D022 tantalum trialuminide
functional: HSE
unit-cell edge length a: 3.835 Å
length of lattice vector c: 8.526 Å
experiment: a = 3.84 Å (tI8)

KEuSiS4 (P21)
functional: BEEF-vdW
unit-cell edge length a: 6.689 Å
unit-cell edge length b: 6.757 Å
length of lattice vector c: 8.740 Å
lattice parameter β: 107.39 degrees

beta-strontium cyanamide (R3̄m)
functional: revPBE
unit-cell edge length a: 4.057 Å
length of lattice vector c: 15.221 Å
experiment: a = 3.973, c = 15.028 Å (293 K, diffraction)

zero-dimensional perovskite Cs4PbBr6 (R-3c)
functional: PBE0
unit-cell edge length a: 13.965 Å
length of lattice vector c: 17.472 Å
experiment: a = 13.695, c = 17.303 Å (single crystal, single-crystal X-ray diffraction)

Ni2TiSn (Fm-3m)
functional: revPBE+D3
unit-cell edge length a: 6.014 Å
experiment: a = 6.09 Å (L2_1)

bismuthinite (bismuth trisulfide)
functional: revPBE+D3
unit-cell edge length a: 10.999 Å
unit-cell edge length b: 3.957 Å
length of lattice vector c: 10.863 Å
experiment: a = 11.345, b = 3.994, c = 11.193 Å (diffraction, on the paper's own axes)

EuVO₄ (europium vanadate) (I4₁/amd)
functional: r2SCANh
unit-cell edge length a: 7.227 Å
length of lattice vector c: 6.346 Å
experiment: a = 7.21, c = 6.36 Å (powder XRD)

spinel CdIn2O4 (Fd-3m)
functional: HSE06+D3
unit-cell edge length a: 9.123 Å
experiment: a = 9.167 Å (spinel)

RbCaF3 (Pm-3m)
functional: r2SCAN0
unit-cell edge length a: 4.434 Å
experiment: a = 4.452 Å (cubic perovskite, X-ray powder diffraction)

scheelite-type lead(II) tungstate (I4₁/a)
functional: GGA-PBE
unit-cell edge length a: 5.539 Å
length of lattice vector c: 12.268 Å
experiment: a = 5.451, c = 12.034 Å (scheelite type)

wurtz-stannite copper zinc silicon sulfide
functional: r2SCANh
unit-cell edge length a: 7.315 Å
unit-cell edge length b: 6.424 Å
length of lattice vector c: 6.119 Å
experiment: a = 7.437, b = 6.4, c = 6.139 Å (296 K, diffraction, on the paper's own axes)

perovskite neodymium scandate
functional: rVV10
unit-cell edge length a: 5.853 Å
unit-cell edge length b: 8.087 Å
length of lattice vector c: 5.627 Å
experiment: a = 5.777, b = 8.005, c = 5.577 Å (diffraction, on the paper's own axes)

tetragonal dimanganese boride (I4/mcm)
functional: GGA-PBE
unit-cell edge length a: 5.064 Å
length of lattice vector c: 4.151 Å
experiment: a = 5.15, c = 4.21 Å (CuAl2 type (C16))

CsCl-type ammonium chloride (P4̄3m)
functional: B3LYP
unit-cell edge length a: 3.924 Å

ZnCs₂Ge₃Te₈ (P2₁2₁2₁)
functional: r2SCANh
unit-cell edge length a: 8.245 Å
unit-cell edge length b: 13.687 Å
length of lattice vector c: 18.987 Å
experiment: a = 8.134, b = 13.114, c = 18.826 Å (293 K, diffraction, on the paper's own axes)

Ag₂KSbS₃ (P1̄)
functional: PBE0
unit-cell edge length a: 6.847 Å
unit-cell edge length b: 9.477 Å
length of lattice vector c: 11.087 Å
lattice angle α: 91.46 degrees
lattice parameter β: 92.53 degrees
lattice angle γ: 89.94 degrees

Ca₂Fe₂O₅ (dicalcium ferrite) (Pnma)
functional: HSE
unit-cell edge length a: 5.442 Å
unit-cell edge length b: 14.685 Å
length of lattice vector c: 5.588 Å
experiment: a = 5.425, b = 14.769, c = 5.598 Å (diffraction, on the paper's own axes)

V₅Ge₃ (I4/mcm)
functional: revPBE
unit-cell edge length a: 9.623 Å
length of lattice vector c: 4.872 Å
experiment: a = 9.55, c = 4.83 Å (W5Si3 type)

C14 Os₂Y (P6₃/mmc)
functional: optB86b-vdW
unit-cell edge length a: 5.291 Å
length of lattice vector c: 8.828 Å
experiment: a = 5.307, c = 8.786 Å (MgZn2 type (C14))

KH (potassium hydride) (Fm3̄m)
functional: B3LYP
unit-cell edge length a: 5.708 Å
experiment: a = 5.71 Å (rock salt)

InBiBa₂S₅ (Cmc2₁)
functional: optB88-vdW
unit-cell edge length a: 4.195 Å
unit-cell edge length b: 18.410 Å
length of lattice vector c: 12.837 Å
experiment: a = 4.253, b = 18.252, c = 12.685 Å (293 K, diffraction, on the paper's own axes)

A15 IrNb₃
functional: optB86b-vdW
unit-cell edge length a: 5.137 Å
experiment: a = 5.14 Å (A15)

kagome-staircase nickel orthovanadate
functional: B3LYP
unit-cell edge length a: 5.993 Å
unit-cell edge length b: 11.491 Å
length of lattice vector c: 8.301 Å
experiment: a = 5.932, b = 11.385, c = 8.239 Å (powder, 299 K, X-ray diffraction, on the paper's own axes)

Cs₂CuCl₄ (cesium tetrachlorocuprate(II)) (Pnma)
functional: PBE0
unit-cell edge length a: 9.965 Å
unit-cell edge length b: 7.748 Å
length of lattice vector c: 12.540 Å
experiment: a = 9.65, b = 7.48, c = 12.35 Å (orthorhombic, 0.3 K, Pnma setting, quoted from earlier diffraction work, on the paper's own axes)